DFT results

1. SiO2 (silica) (space group P6522), uniaxially strained by -0.75% along [0001]: HSE06 calculated electronic band gap 7.36 eV; vs observed: unstrained SiO2 (amorphous, fused silica): band gap 9.0 eV (298 K)
2. ScAlN2 (space group R-3m): PBE calculated electronic band gap 0.78 eV
3. ordered Ge0.5Si0.5O2 (space group C2), uniaxially strained by +1.2% along [100]: HSE06@PBE calculated electronic band gap 5.67 eV
4. CuTe (copper monotelluride), isolated sheet, +1% in-plane biaxial strain: r2SCAN calculated electronic band gap 0.00 eV
5. ordered Cd0.25Zn0.75O (space group P1): HSE06@PBE calculated electronic band gap 1.96 eV; vs observed: Cd0.25Zn0.75O (alloy, P63mc): band gap 2.46 eV (film, near-band-edge luminescence)
6. Cr3Zr4N7 (space group C2/m), uniaxially strained by -3% along [100]: HSE06 calculated electronic band gap 0.00 eV
7. ordered Hf0.25Zr0.75Se2 (space group P-43m): GLLB-SC (remark: doubtful: the k-points may have missed a band edge, or a crossing of bands) calculated electronic band gap 1.38 eV
8. LaYO3 (lanthanum yttrium oxide) (space group P3m1), +3% strain along [11-20], no Poisson relaxation: revPBE calculated electronic band gap 4.05 eV